First-principles data

Within GFN1-xTB (tight binding), orthorhombic ordered In0.4Al0.6P in Imm2, no. 44 is found to have a volume of 23.2 Å^3/atom.
Within r²SCAN, rhombohedral Sr3CaMg6Ga2 in R3m, no. 160 is found to have a volume of 27.9 Å^3/atom.
cubic CaAg2In in Fm-3m, no. 225 (under 3 GPa) was studied in DFT-LDA, where its volume equals 19.2 Å^3/atom.
Within OFR2, TaNbRh2Pt2Zn2 in C222 is found to have a volume of 14.7 Å^3/atom.
LiFeI4 in I-4 was studied in HISS (remark: not the ground state), where its volume equals 42.1 Å^3/atom.
TiRh2Ge2 in I4/mmm was studied in GGA-PBEsol, where its volume equals 15.7 Å^3/atom.
FrRbK2OI2 in I4mm was studied in GGA-PBEsol, where its volume equals 38.4 Å^3/atom.
Within r2SCAN+D3(BJ), Al3As3Si3SeS2 in P31m is found to have a volume of 23.0 Å^3/atom.
monoclinic MnPdNi2 in C2/m, no. 12 was studied in r²SCAN, where its volume equals 12.5 Å^3/atom.
LaAuPdGe2 in I-4m2 was studied in MACE-MPA-0 (machine-learned potential), where its volume equals 20.5 Å^3/atom.
Within r²SCAN, tetragonal HfNi2Cu in I-4m2, no. 119 is found to have a volume of 13.0 Å^3/atom.
Hf3ZrRu4Sb4 in P-43m was studied in PET-MAD-S 1.6 (machine-learned potential), where its volume equals 20.8 Å^3/atom.
L12 TaCo3 in Pm-3m, no. 221 (+0.75% (001) biaxial strain) was studied in EAM (force field), where its volume equals 12.4 Å^3/atom. Experimentally, unstrained TaCo3 (Pm-3m) has a volume of 12.36 Å³/atom (diffraction).
Within DFT-LDA, AgCu4Sn in F-43m is found to have a volume of 13.6 Å^3/atom.
Within MACE-MPA-0 (machine-learned potential), hexagonal TiCu2 in P6/mmm, no. 191 is found to have a volume of 13.6 Å^3/atom.
triclinic RbHgBiBr3Cl3 in P1, no. 1 was studied in GGA-PBEsol, where its volume equals 35.8 Å^3/atom.
Within MACE-MPA-0 (machine-learned potential), cubic TaHf3C4 in Pm-3m, no. 221 is found to have a volume of 12.2 Å^3/atom.
Within PET-OMAD-S (machine-learned potential), ScIn2Te2S2 in Cm is found to have a volume of 26.0 Å^3/atom.
Within r²SCAN, tetragonal Ti3Pd5 in P4/mmm, no. 123 (-1.5% (001) biaxial strain) is found to have a volume of 15.2 Å^3/atom.
InSi5 in P4/mmm was studied in PET-OMAD-S (machine-learned potential), where its volume equals 16.5 Å^3/atom.
Within GFN1-xTB (tight binding), Ga2AlP2As in I-4m2 (-0.75% biaxial strain in the (001) plane) is found to have a volume of 22.3 Å^3/atom.
monoclinic KNa2POS3 in Cm, no. 8 was studied in MACE-MPA-0 (machine-learned potential), where its volume equals 23.0 Å^3/atom.
monoclinic Mg2Hg4Se5S in Cm, no. 8 was studied in SevenNet-l3i5 (machine-learned potential), where its volume equals 28.9 Å^3/atom.
Within GGA-PBEsol, orthorhombic Ta2NbCN2 in Ama2, no. 40 is found to have a volume of 11.5 Å^3/atom.